We ran r2SCAN on monoclinic Pd$_2$TeSe$_2$S (100) (#4) (film 6.1 angstroms in thickness) and found that its ionization potential is 5.12 eV. When cubic ZrS$_2$ (#227) is calculated with r2SCAN, the energy of formation is -1.82 eV per atom. In experiments on ZrS2 (P-3m1), the formation enthalpy is -135.3 kcal/mol (298 K). When substitutional Rh on the Ru site in layered perovskite Sr$_2$RuO$_4$ (#139) (1 out of 5) is calculated with MACE-MPA-0 (machine-learned potential), the substitution energy is 0.65 eV. We ran HSE06 on a neutral H interstitial in SrPd4Bi2 (I4/mcm) (28-atom cell, from the pure elements) (remark: doubtful: it includes the strain energy of another functional's geometry) and found that its defect formation energy is 0.45 eV. We ran r2SCAN on the (10-10) surface of In2Ga4As3Sb3 (P31m) (6.4 Å film) and found that its ionization potential is 5.21 eV. When a neutral Au vacancy in monoclinic PdAu$_2$Al$_6$ (#12) (supercell size: 45 atoms, reference: pure elements) is calculated with optB88-vdW (remark: doubtful: it includes the strain energy of another functional's geometry), the defect formation energy is 2.41 eV. When Sr2PdO3 (Immm) is calculated with r2SCAN, the lattice constant a is 3.540 Å, the lattice constant b is 4.005 Å, the lattice constant c is 12.82 Å, the density is 6.022 g/cm³, the mean distance to the nearest neighbour is 2.176 Å and the shortest distance between two atoms is 2.002 Å. Experiment gives it a = 3.534, b = 3.982, c = 12.841 Å (single crystal, 296 K, single-crystal X-ray diffraction, on the paper's own axes) and a density of 6.06 g/cm³ (X-ray density, X-ray powder diffraction). When orthorhombic V$_2$CrC$_2$ (#36) is calculated with WC, the theoretical band gap is 0.00 eV. We ran PBEsol on the (100) surface of Zn2Sn2GeO8 (C2/m) (15.6 Å film) and found that its mean distance to the nearest neighbour is 1.943 Å, its distance between the film's outermost nuclei is 14.32 Å and its shortest distance between two atoms is 1.877 Å. When orthorhombic Pb$_3$CdS$_4$ (100) (#44) (film 10.1 angstroms in thickness) is calculated with optB88-vdW, the surface energy is 0.62 J/m². We ran HISS on substitutional Al on the O site in rhombohedral LiLa$_2$FeO$_6$ (#148) (1 out of 24) (remark: not the ground state) and found that its theoretical widest gap near the Fermi level is 2.578 eV, its theoretical gap between filled and empty levels is 2.578 eV, its net spin moment of the cell is 17 μB and its largest spin moment on one atom is 4.128 μB. When CrB-type ScSi (#63) is calculated with AM05, the density of states within about 0.4 eV of the Fermi level is 0.533 states/eV per atom. When substitutional P on the S site (site 4 of 4) in triclinic TlSbS$_2$ (1 out of 16) is calculated with HSE06, the theoretical widest gap near the Fermi level is 0.922 eV and the theoretical gap between filled and empty levels is 0.000 eV. Experimentally, undoped TlSbS2 (P-1) has a band gap of 1.67 eV (direct). We ran PBEsol on trigonal In$_6$Ga$_2$N$_5$As$_3$ (#156) and found that its density of states within about 0.4 eV of the Fermi level is 0.133 states/eV per atom. We ran HSE06 on a neutral antimony-on-chlorine antisite (site 1 of 2) in K2NaSbCl6 (R3, #146) (calculated in a cell of 30 atoms) and found that its theoretical widest gap near the Fermi level is 2.007 eV and its theoretical gap between filled and empty levels is 2.007 eV. When tetragonal GaAl$_4$P$_2$As$_3$ (#119) is calculated with GAM, the hole mass (harmonic mean over directions) is 0.301 m_e.